Lattice constant a: calculated and measured

RhNiAs (P4/nmm). Experiment gives 3.565 Å (diffraction) and 3.55 Å (powder X-ray diffraction). Calculations give 3.558 Å with PBEsol.

TbAu2In (Fm-3m). Experiment gives 6.913 Å. Calculations give 7.042 Å with PBE and 6.898 Å with PBEsol.

Li6TeO6 (R-3). Experiment gives 7.92 Å (diffraction) and 7.922 Å (diffraction). Calculations give 8.837 Å with r2SCAN and 5.793 Å with PBE.

half-Heusler ThRhSb. Measurements give 6.663 Å (MgAgAs type). Calculations give 6.704 Å with r2SCAN.